Calculated properties

GaRh7 in Fm-3m, +0.8% uniaxial strain parallel to [001] | HSE06 (remark: without LO-TO splitting) | highest optical phonon frequency at Γ 263 cm⁻¹
Hg5S4Se in I4/mmm | PBEsol (remark: without LO-TO splitting) | highest optical phonon frequency at Γ 241 cm⁻¹
ZrPbO3 in P2_1/m, at 8 gigapascals | PBEsol (remark: without LO-TO splitting) | highest optical phonon frequency at Γ 668 cm⁻¹
RhAlH6 in R-3m | PET-OMat-S (machine-learned potential) (remark: without LO-TO splitting) | highest optical phonon frequency at Γ 2025 cm⁻¹
In3PtLa in I4mm, +2% biaxial strain parallel to (001), zero out-of-plane strain | PBEsol (remark: without LO-TO splitting) | highest optical phonon frequency at Γ 180 cm⁻¹
alpha-WO3 in P4/ncc, +3% uniaxial strain parallel to [110] | PBEsol (remark: without LO-TO splitting) | highest optical phonon frequency at Γ 1049 cm⁻¹
AlGa3N4 in R3m, +1.6% uniaxial strain parallel to [11-20] | HSEsol+SOC (remark: without LO-TO splitting) | highest optical phonon frequency at Γ 802 cm⁻¹
GaAsO4 in I-4 | PBEsol (remark: without LO-TO splitting) | highest optical phonon frequency at Γ 875 cm⁻¹
CuRhTe4 in P2/m | HSEsol (remark: without LO-TO splitting) | highest optical phonon frequency at Γ 236 cm⁻¹
Al2Ga2PAs3 in Fmm2, under biaxial strain of -0.75% in the (001) plane | r²SCAN+D4 (remark: without LO-TO splitting) | highest optical phonon frequency at Γ 426 cm⁻¹
In2MgSr in Fm-3m | SevenNet-0 (machine-learned potential) (remark: without LO-TO splitting) | highest optical phonon frequency at Γ 126 cm⁻¹
CoZr2As4 in P-4m2 | PBEsol (remark: without LO-TO splitting) | highest optical phonon frequency at Γ 345 cm⁻¹
HfTi2 in P6/mmm | r2SCAN (remark: without LO-TO splitting) | highest optical phonon frequency at Γ 181 cm⁻¹
Cd3MgSeTe3 in Pmm2 | r2SCAN (remark: without LO-TO splitting) | highest optical phonon frequency at Γ 266 cm⁻¹
C2HgN2S2 in C2/m, at 0.5 gigapascals | HSE06+D3 (remark: without LO-TO splitting) | highest optical phonon frequency at Γ 2234 cm⁻¹; vs measured: C2HgN2S2 (C2/m) at ambient pressure: highest zone-centre phonon 2112 cm⁻¹ (Raman spectroscopy)
NaIrF6 in R-3m | PBEsol (remark: without LO-TO splitting) | highest optical phonon frequency at Γ 654 cm⁻¹
Sn2Ge7Si3 in P3m1, +3% shear deformation between [1-100] and [11-20] | PBEsol (remark: without LO-TO splitting) | highest optical phonon frequency at Γ 440 cm⁻¹
Al2In3P4Sb in R3m | PET-MAD-S 1.6 (machine-learned potential) (remark: without LO-TO splitting) | highest optical phonon frequency at Γ 442 cm⁻¹
La3O4Br in P4/mmm | r²SCAN+D3(BJ)-ATM (remark: without LO-TO splitting) | highest optical phonon frequency at Γ 524 cm⁻¹
AgIn3As2Se2 in P-4m2 | r2SCAN (remark: without LO-TO splitting) | highest optical phonon frequency at Γ 225 cm⁻¹
Zn3Hg4Se2Te5 in R3m | PET-OMAD-S (machine-learned potential) (remark: without LO-TO splitting) | highest optical phonon frequency at Γ 212 cm⁻¹
Zr3PtS4Se2Te2 in P1 | rVV10 (remark: without LO-TO splitting) | highest optical phonon frequency at Γ 312 cm⁻¹
SnCdGeO5 in C2/c | r2SCAN (remark: without LO-TO splitting) | highest optical phonon frequency at Γ 837 cm⁻¹
LaKO2 in R-3m, at 5 gigapascals | PBEsol (remark: without LO-TO splitting) | highest optical phonon frequency at Γ 434 cm⁻¹
RbBrCl2 in R-3m | HISS (remark: without LO-TO splitting) | highest optical phonon frequency at Γ 292 cm⁻¹
fluorite-type NiSi2, +2% biaxial strain parallel to (001), zero out-of-plane strain | r2SCAN (remark: without LO-TO splitting) | highest optical phonon frequency at Γ 323 cm⁻¹
ZnLaMg2P3 in P6_3/mmc | PET-MAD-S 1.6 (machine-learned potential) (remark: without LO-TO splitting) | highest optical phonon frequency at Γ 396 cm⁻¹
alpha-PbO2 | r2SCAN (remark: without LO-TO splitting) | highest optical phonon frequency at Γ 623 cm⁻¹; vs measured: PbO2 (P42/mnm): highest zone-centre phonon 653 cm⁻¹ (Raman)
AlGaPbTe4 in P4/nbm | B3LYP (remark: without LO-TO splitting) | highest optical phonon frequency at Γ 331 cm⁻¹
TiW2Ta in Imm2, in the unit cell of TaW2Mo | PBEsol (remark: without LO-TO splitting) | highest optical phonon frequency at Γ 269 cm⁻¹
Cd2OSe in P3m1, at 1 GPa | HSE06 (remark: without LO-TO splitting) | highest optical phonon frequency at Γ 421 cm⁻¹
PbSe2 in I4/mcm, +0.75% uniaxial strain parallel to [100] | GFN1-xTB (tight binding) (remark: without LO-TO splitting) | highest optical phonon frequency at Γ 300 cm⁻¹